First-principles data

1. GaScCu₂O₄ [#166], 1/1 superlattice: r2SCAN calculated band gap 1.39 eV
2. w-BN: HSE06 calculated band gap 6.56 eV; vs experiment: BN (hexagonal (h-BN), P63/mmc): band gap 5.8 eV (reflection)
3. YTlTe₂ [#166]: PBE0 calculated band gap 1.44 eV
4. YKS₂ [#166], constrained to the KBiS₂ lattice: HSE06@PBE calculated band gap 3.53 eV; vs experiment: YKS2 (R-3m): optical gap 4.01 eV (at room temperature, from photoluminescence excitation spectra, on an Eu-doped single crystal)
5. AuNa [#227], constrained to the NaIn lattice: AM05+SOC calculated band gap 0.00 eV
6. Al₂MgO₄ spinel, at p = 3 GPa: WC calculated band gap 5.38 eV
7. delafossite InAgO₂, at p = 8 GPa: revPBE calculated band gap 0.51 eV; vs experiment: InAgO2 (α, delafossite, R-3m) at ambient pressure: band gap 1.92 eV
8. GaB₂N₂P [#119], (001) in-plane biaxial strain of +1.2%: HSE03 calculated band gap 1.59 eV
9. CdHgS₂ [#160]: HSE06@PBE calculated band gap 1.08 eV
10. stishovite (SiO₂) [#136]: PBE calculated band gap 5.01 eV; vs experiment: optical gap 8.75 eV (single crystal, 290 K, optical absorption threshold)
11. Cu₂O [#224], (001) in-plane biaxial strain of +1.5%: PBEsol calculated band gap 0.47 eV; vs experiment: unstrained Cu2O (cuprite, Pn-3m): band gap 2.17 eV
12. MgZn2O3 [I-4m2]: HSE06@PBE calculated band gap 3.24 eV; vs experiment: MgZn2O3 (alloy, P63mc): band gap 3.99 eV (film, optical transmission)